Simulation summary

We ran rev-vdW-DF2 on dinickel silicide(111) surface in #62 (outer planes as cut: Ni/Ni/Ni/Ni at depths of 0.0/0.1/0.3/0.4 Å, axes: 5.0 × 3.7 × 7.0 Å) (remark: not checked against measurements) and found that its work function Φ is 4.89 eV. In the lab, Ni2Si (Pnma) shows a work function of 4.9 eV.
When tantalum trialuminide(101) surface in #139 (outer planes as cut: Ta/Al/Al/Al at depths of 0.0/0.9/1.8/2.6 Å, axes: 3.8 × 3.8 × 8.6 Å) is calculated with RPBE//rev-vdW-DF2 (remark: not checked against measurements), the work function Φ is 3.24 eV. Measurements on Al3Ta (phase not stated) find a work function of 3 eV (1500 K, approximate).
We ran r2SCAN+rVV10 on one layer of pseudomorphic Ta on Mo(110) (remark: the added element's arrangement is assumed) and found that its work function Φ is 4.97 eV.
When Ru(0001) under 3% of biaxial tension is calculated with PBEsol, the work function Φ is 5.04 eV.
We ran rev-vdW-DF2 on Rh<sub>2</sub>Si(012) surface in #62 (outer planes as cut: Si/Si/Rh/Rh at depths of 0.0/0.2/0.4/0.5 Å, axes: 5.5 × 3.9 × 7.4 Å) (remark: not checked against measurements) and found that its work function Φ is 4.98 eV.
When copper dialuminide(110) surface in #140 (outer planes as cut: Al/Al2/Al/Cu2 at depths of 0.0/1.4/2.7/3.5 Å, axes: 6.0 × 6.0 × 4.9 Å) is calculated with rev-vdW-DF2 (remark: not checked against measurements), the work function Φ is 4.37 eV.
We ran r2SCAN on decohesion at a (111) layer of tin atoms substituting for gold in gold in #225 (Sn at the cleaved surface after relaxation, Sn areal density 3.39 nm⁻², i.e. 1 per 4 in-plane primitive cells, uncharged cell, interlayer spacing 2.38 Å at the cut) and found that its work function Φ (of the face with Sn) is 4.76 eV.
We ran rev-vdW-DF2 on CuAl(310) surface in #12 (outer planes as cut: Cu/Cu/Al/Cu at depths of 0.0/0.3/0.5/0.8 Å, axes: 12.1 × 4.1 × 6.9 Å) (remark: not checked against measurements) and found that its work function Φ is 4.67 eV.
We ran RPBE on rescaled PBEsol geometries on titanium nitride(335) surface in #225 (miscut from nitrogen-terminated (111), not reconstructed, energetically preferred edge in PBEsol at the middle of the chemical potential range, most undercoordinated atom N with 3 neighbors, 0.33 N atoms per period short of the bulk-plus-terrace count) (remark: not checked against measurements) and found that its work function Φ is 5.53 eV. As measured, TiN (Fm-3m) has a work function of 4.7 eV.
When the (750) surface of W in Im-3m (unreconstructed, vicinal to (110)) is calculated with PBEsol (remark: not checked against measurements), the work function Φ is 4.65 eV. In experiments on W (Im-3m), the work function is 4.52 eV (thermionic emitter).
When scandium trialuminide(221) surface (L12 structure, unreconstructed, vicinal to (111), lowest-energy edge termination in PBEsol at midway chemical potentials, whose least coordinated atom is Sc with 7 neighbours, with 0.33 more Sc atoms per period than the crystal and its terraces would have) is calculated with LDA on rescaled PBEsol geometries (remark: not checked against measurements), the work function Φ is 4.12 eV.
We ran r2SCAN+rVV10//rev-vdW-DF2 on the (10-10) surface of NbSi2 in P6422 (outer planes as cut: Nb/Si2/Si/Nb2 at depths of 0.0/0.7/1.3/2.1 Å) (remark: not checked against measurements) and found that its work function Φ is 3.66 eV. As measured, NbSi2 (P6222) has a work function of 4.18 eV (298 K).
When NiAl(110) (clean surface) is calculated with RPBE on r2SCAN+rVV10 geometries, the work function Φ is 4.62 eV.
We ran optB88-vdW//rev-vdW-DF2 on the (100) surface of Mo3Al in Pm-3n (outer planes as cut: AlMo2/Mo/AlMo2/Mo at depths of 0.0/1.2/2.5/3.7 Å) (remark: not checked against measurements) and found that its work function Φ is 4.82 eV.
We ran PBEsol on In-doped Cu(100) with 0.25 ML In substituted in the surface layer (remark: the added element's arrangement is assumed) and found that its work function Φ is 4.47 eV.
We ran optB88-vdW//rev-vdW-DF2 on the (021) surface of ZrSi2 in Cmcm (outer planes as cut: Zr/Si/Si/Si at depths of 0.0/0.7/1.0/2.0 Å, axes: 3.7 × 14.8 × 3.7 Å) (remark: not checked against measurements) and found that its work function Φ is 3.65 eV. When ZrSi2 (Cmcm) is measured, the work function is 3.95 eV.
When nickel disilicide(132) surface (fluorite structure, unreconstructed, terrace ending in a whole Si-Ni-Si layer, vicinal to (111), lowest-energy edge termination in PBEsol at midway chemical potentials, whose least coordinated atom is Si with 5 neighbours, stoichiometric) is calculated with RPBE on rescaled PBEsol geometries (remark: not checked against measurements), the work function Φ is 4.66 eV.
When cobalt disilicide(221) surface (fluorite-type, no reconstruction, stepped surface with (111) terraces ending in a full Si-Co-Si layer, edge termination ranked second in stability by PBEsol at the midpoint of the chemical potential range, minimum coordination number 4 (on Si), 1 extra Si atom per period with respect to the crystal and its terraces) is calculated with LDA on rescaled PBEsol geometries (remark: not checked against measurements), the work function Φ is 5.30 eV.
We ran RPBE on Zr(0001) single-crystal surface (remark: the program warned about an electronic state; the slab's magnetism may be an artefact) and found that its work function Φ is 4.03 eV.
When pentamolybdenum trisilicide(100) surface in #140 (outer planes as cut: Mo2/Mo2Si2/Mo2/Si2 at depths of 0.0/0.7/1.5/2.4 Å, axes: 9.7 × 9.7 × 4.9 Å) is calculated with RPBE//rev-vdW-DF2 (remark: not checked against measurements), the work function Φ is 4.07 eV.
We ran optB88-vdW//rev-vdW-DF2 on PdAl(201) surface in #198 (outer planes as cut: Al/Al/Pd/Pd at depths of 0.0/0.3/0.5/0.7 Å) (remark: not checked against measurements) and found that its work function Φ is 4.62 eV.
When rhodium aluminide(210) surface in #221 (outer planes as cut: Rh/Al/Rh/Al at depths of 0.0/0.7/1.3/2.0 Å) is calculated with r2SCAN+rVV10//rev-vdW-DF2 (remark: not checked against measurements), the work function Φ is 4.36 eV.
We ran rev-vdW-DF2 on hafnium monosilicide(011) surface in #62 (outer planes as cut: Si2/Hf2/Hf2/Si2 at depths of 0.0/0.8/1.6/2.4 Å, axes: 6.9 × 3.8 × 5.2 Å) (remark: not checked against measurements) and found that its work function Φ is 4.52 eV.
When the (701) surface of Al in Fm-3m (unreconstructed, vicinal to (100)) is calculated with RPBE on rescaled PBEsol geometries (remark: not checked against measurements), the work function Φ is 4.15 eV. Experimentally, Al (Fm-3m) has a work function of 4.1 eV (metal in Al-SiO2-Si contact).
We ran optB88-vdW//rev-vdW-DF2 on iridium monosilicide(102) surface in #62 (outer planes as cut: Si/Ir/Ir/Si at depths of 0.0/0.6/1.1/1.7 Å, axes: 5.6 × 3.3 × 6.3 Å) (remark: not checked against measurements) and found that its work function Φ is 5.13 eV. When IrSi (Pnma) is measured, the work function is 5.08 eV (photoemission in UHV).
When tantalum disilicide(10-12) surface in #181 (outer planes as cut: Si/TaSi/Ta/TaSi at depths of 0.0/0.4/0.8/1.3 Å) is calculated with rev-vdW-DF2 (remark: not checked against measurements), the work function Φ is 4.54 eV. In the lab, TaSi2 (P6222) shows a work function of 4.71 eV (298 K).
When tantalum nitride(11-20) surface in #187 (WC-type structure, 16.1 Å slab, relaxed in the 1×1 cell, cut between atomic planes 1.47 Å apart, with Ta and N outermost on both sides) is calculated with r2SCAN (remark: r2SCAN probably overstates the clean faces' magnetism), the work function Φ is 4.26 eV. Experimentally, TaN (phase not stated) has a work function of 4.3 eV (film, approximate, gate metal).
We ran RPBE on the N-covered Ir(111) surface at θ = 0.25 ML (remark: the added element's arrangement is assumed) and found that its work function Φ is 5.55 eV.
We ran r2SCAN+rVV10//rev-vdW-DF2 on cobalt monosilicide(100) surface in #198 (outer planes as cut: Co/Si/CoSi/Co at depths of 0.0/0.1/0.9/2.2 Å) (remark: not checked against measurements) and found that its work function Φ is 4.61 eV. In the lab, CoSi (P213) shows a work function of 4.87 eV (polycrystal).
When the (111) surface of ScSi in Cmcm (outer planes as cut: Sc/Sc/Si/Si at depths of 0.0/0.6/0.7/2.5 Å, axes: 4.0 × 9.9 × 3.7 Å) is calculated with r2SCAN+rVV10//rev-vdW-DF2 (remark: not checked against measurements), the work function Φ is 3.03 eV.
When vanadium disilicide(10-13) surface in #180 (outer planes as cut: Si2/Si/V2/Si at depths of 0.0/0.3/0.6/1.0 Å) is calculated with optB88-vdW//rev-vdW-DF2 (remark: not checked against measurements), the work function Φ is 4.99 eV. Experimentally, VSi2 (P6222) has a work function of 3.2 eV (298 K).
When rhodium(401) surface in #225 (stepped surface with (100) terraces, unreconstructed) is calculated with LDA on rescaled PBEsol geometries (remark: not checked against measurements), the work function Φ is 5.19 eV. In the lab, Rh (fcc, Fm-3m) shows a work function of 4.8 eV (photoelectric).